formula; space group; case; experiment; theory; calculated band gap [eV]
CoPd4Zn; P4/mmm; -; -; DFT-LDA; 0.0
Ca1 La1 Te4 Y2; No. 10; +1.6% strain along [001], no Poisson relaxation; -; rev-vdW-DF2; 0.0
ordered Zr0.5Ti0.5Te2; No. 36; under 1.5 GPa; -; HSE06 hybrid DFT; 0.3
Al1 Fe2 Ga1 H12 K2; No. 5; biaxial ε_∥ = +1.5%, (001) plane; -; r2SCANh; 2.9
S4 Sb4 Si3 Sn1; No. 1; -; -; M06-HF; 5.0
Ca2 Co2 N1 Si1; No. 71; -1.5% (010) biaxial strain, out-of-plane dimension fixed; -; DFT (PBEsol); 0.0
Al1 Au1 V2; No. 139; -; -; HSE06 hybrid DFT; 0.0
Ag1 Co4 Cu1; No. 123; -; -; DFT-LDA; 0.0
Y2Al3BN6; R3; -; -; HSE06 hybrid DFT; 3.8
ordered Hf2In0.5Ga0.5; No. 65; +2.4% uniaxial strain parallel to [010]; -; SCAN+rVV10; 0.0
SrO; P63/mmc; -2% biaxial strain in the (11-20) plane; unstrained SrO (NaCl type, Fm-3m): band gap = 6.0 eV (approximate); SCAN; 3.4
Fe3 Ni1; No. 65; -; -; r2SCAN+rVV10; 0.0
ordered Cd0.25Zn0.75S; No. 121; -; Cd0.25Zn0.75S (alloy, P63mc): band gap = 3.2 eV (film, optical absorption); r2SCANh; 2.9
α-tantalum metal; -; biaxial ε_∥ = +0.5%, (111) plane; unstrained Ta (Im-3m): band gap = 0 eV (a metal, no gap); LAK; 0.0
Al1 H5 K2; No. 123; -; -; HSE06 hybrid DFT; 3.3
Al1 Ga1 Hf2 Hg2 Ti2; No. 25; -; -; DFT (PBEsol); 0.0
Al3 Pt1 Ti2; No. 194; biaxial ε_∥ = +3%, (0001) plane; -; PBEsol+SOC; 0.0
Co3 Ni1 Zr2; No. 166; biaxial ε_∥ = +0.75%, (10-10) plane; -; r2SCAN meta-GGA; 0.0
wurtzite magnesium telluride; No. 186; -; band gap = 3.49 eV (β, wurtzite, direct); DFT (PBEsol); 2.4
C4H6O4; No. 14; -; -; HSE06+D3(BJ); 5.3
Br2 Cl2 K1 Y1; No. 160; -; -; DFT (PBEsol); 4.0
C6 Hf1 Mo2 Ta4 Zr1; No. 6; biaxial ε_∥ = +0.75%, (010) plane; -; r2SCAN meta-GGA; 0.0
Cd4 Ge1 O8 Si1; No. 10; biaxial ε_∥ = +2.4%, (010) plane; -; HSE06 hybrid DFT; 2.1
Ge1 S2 Se2 Sn1; No. 8; keeping the TiSnS2Se2 lattice; -; vdW-DF; 0.4